1. MnFeV2O6 (R3): PBE+U magnetic moment 1.30 μB/atom
2. As<sub>2</sub>S<sub>2</sub>Te (No. 109): PET-OMat-S (machine-learned potential) E<sub>form</sub> 0.16 eV/atom
3. Al<sub>3</sub>N<sub>2</sub>As (No. 156), in the Al<sub>3</sub>N<sub>2</sub>P lattice: GGA-PBE density of electronic states g(E) within roughly 0.2 eV on either side of the Fermi level 0.171 states/eV per atom, unscreened plasma energy averaged over polarisation directions 3.885 eV, ω<sub>p</sub> (basal plane) 4.209 eV, bulk resistivity × MFP, directional mean 22.67 10⁻¹⁶ Ω m², in-plane ρ<sub>0</sub> × λ (⊥ c) 19.70 10⁻¹⁶ Ω m²
4. InB<sub>5</sub>N<sub>6</sub> (No. 38): PBE+D3(BJ) calculated E<sub>g</sub> 0.54 eV
5. WTiC (No. 33), (001) in-plane biaxial strain of +0.75%: MACE-MPA-0 (machine-learned potential) volume 12.8 Å^3/atom
6. NbMnN (No. 109): PET-OMat-S (machine-learned potential) (remark: doubtful: it relaxed to a cell whose proportions differ from the given one's by over 8%) bulk modulus B<sub>0</sub> 122 GPa
7. Sc<sub>3</sub>CoC<sub>4</sub> (No. 71), under uniaxial strain of -3% in the [100] direction: DFT-LDA density of electronic states g(E) within roughly 0.2 eV on either side of the Fermi level 0.403 states/eV per atom, E<sub>strain</sub> 8.143 meV per atom, uniaxial tensile stress (negative in compression) -8.159 GPa
8. Cu<sub>5</sub>Al<sub>3</sub> (No. 187): SevenNet-l3i5 (machine-learned potential) min. optical phonon freq. at Γ (imag. as negative) -72.27 cm⁻¹
9. ordered Sr<sub>0.5</sub>Ca<sub>0.5</sub>ZrO<sub>3</sub> (No. 123): GGA-PBEsol E<sub>form</sub> -3.30 eV/atom
10. hcp silver, +1.5% biaxial strain parallel to (0001), zero out-of-plane strain: SCC-DFTB (tight binding) min. optical phonon freq. at Γ (imag. as negative) 40.78 cm⁻¹
11. Sr<sub>2</sub>PtTeO<sub>6</sub> (No. 87), at a pressure of 6 GPa: GGA-PBE volume 13.4 Å^3/atom
12. magnesium peroxide (MgO<sub>2</sub>) (No. 166): GW (G₀W₀@PBE) calculated lowest direct band-gap energy E<sub>dir</sub> 5.337 eV; vs expt.: MgO2 (Pa-3): optical gap = 4.41 eV (nanostructure, UV-Vis absorption)